Computed values

optB86b-vdW predicts that MgZn2O3 in P3m1 has a calculated minimum direct energy gap of 1.271 eV. In experiments on MgZn2O3 (alloy, P63mc), the band gap is 3.99 eV (film, optical transmission). B1WC predicts that PdPtSe2O6 in P-1 (-3% uniaxial strain parallel to [001]) has a calculated minimum direct energy gap of 2.589 eV. DFT (LDA) gives WFe2Ni in P4/mmm ((001) biaxial strain, ε∥ = +1.6%, ε⊥ = 0) a magnetization M of 0.00 μB per atom. DFT (r2SCAN) predicts that CaMgZr2O6 in Pmn21 has an average electron effective mass of 1.18 mₑ. hybrid DFT (HSE06) gives V7Co in Im-3m a calculated bandgap of 0.00 eV. DFT-PBEsol gives Mn2CoPt2Ni3 in Amm2 a magnetization M of 1.19 μB per atom. SevenNet-l3i5 (machine-learned potential) gives Na2BeGeP2 in P3m1 a c44 of 7.10 GPa and a Poisson's ratio (Voigt–Reuss–Hill average) of 0.305. rSCAN predicts that Li4CoSn2S7 in C2 has a largest local spin magnetic moment μ_spin of 2.458 μB. DFT (LDA) predicts that AlB4Sb3As2 in R3m has a DOS within ~0.2 eV of EF of 0.186 states/eV per atom. rev-vdW-DF2 predicts that HgHO in C2/m has a VRH shear modulus G of 8.43 GPa, a Young's modulus (Voigt–Reuss–Hill average) of 22.97 GPa and a Poisson's ratio (Voigt–Reuss–Hill average) of 0.362. hybrid DFT (HSE06) predicts that Pt5InGe in P4/mmm (remark: without LO-TO splitting) has a highest Γ-point phonon frequency of 245 cm⁻¹. CAM-B3LYP predicts that ZrPt2S6 in C2/m (-1.5% uniaxial strain parallel to [010]) has a calculated minimum direct energy gap of 4.765 eV. DFT (r2SCAN) gives SbRuO3 in Pm-3m a density ρ of 7.399 g cm⁻³, a mean nearest-neighbour (NN) spacing of 2.129 Å, a unit-cell edge length a of 3.932 Å and an average distance from the Sb site to its 12 nearest neighbors of 2.780 Å. DFT (LDA) predicts that ordered PbS0.5Se0.5 in R3m has an enthalpy of formation of -0.52 eV per atom. r²SCAN+D3(BJ) predicts that C4H5ClN2O4 in P2_1/c (at a pressure of 3 GPa) (remark: doubtful) has a hole eff. mass (directional harmonic avg.) of 6.351 mₑ. DFT-PBEsol predicts that HfSnS2Te2 in Imma (+2.4% biaxial strain in the (001) plane) has a DOS within ~0.4 eV of EF of 0.340 states/eV per atom, a strain energy of 4.672 meV/atom and an avg. in-plane stress (+ = tension) of 1.131 GPa. SG4 gives BaSr3Hf4O12 in Amm2 (remark: doubtful) a hole eff. mass (directional harmonic avg.) of 1.987 mₑ. hybrid DFT (HSE06) predicts that ordered ScIn0.5Ga0.5O3 in R3 (+1.5% uniaxial strain parallel to [11-20]) has a calculated bandgap of 4.83 eV. DFT (LDA) gives GeS2 in Pa-3 a DOS within ~0.4 eV of EF of 0.409 states/eV per atom. DFT (LDA) gives Sc4AuAg2Al in R-3m (using the Sc4AuAg2In cell parameters) a calculated bandgap of 0.00 eV. PBEsol+SOC gives L12 Mn3Ge in Pm-3m (+1.6% equibiaxial strain in (111)) a DOS within ~0.2 eV of EF of 1.198 states/eV per atom, a largest local spin magnetic moment μ_spin of 2.414 μB and a maximum absolute m_orb over all atomic sites of 0.014 μB. Experimentally, unstrained Mn3Ge (Pm-3m) has an ordered moment of 0.87 μB (powder, for Mn, saturation magnetisation per Mn). hybrid DFT (HSE06) gives AgSc4AlSe8 in P-42m (-1.2% uniaxial strain along [100]) a cell volume per atom of 29.4 A^3/atom. MS-B86bl predicts that Ti3Cu2AgS8 in R-3m (remark: doubtful: it includes the strain energy of another functional's geometry) has an enthalpy of formation of -0.80 eV per atom. rev-vdW-DF2 predicts that TaSn3S8 in P-3m1 (-1% equibiaxial strain in (0001)) has a DOS within ~0.4 eV of EF of 0.187 states/eV per atom, a strain energy of 2.282 meV/atom and an avg. in-plane stress (+ = tension) of -1.636 GPa.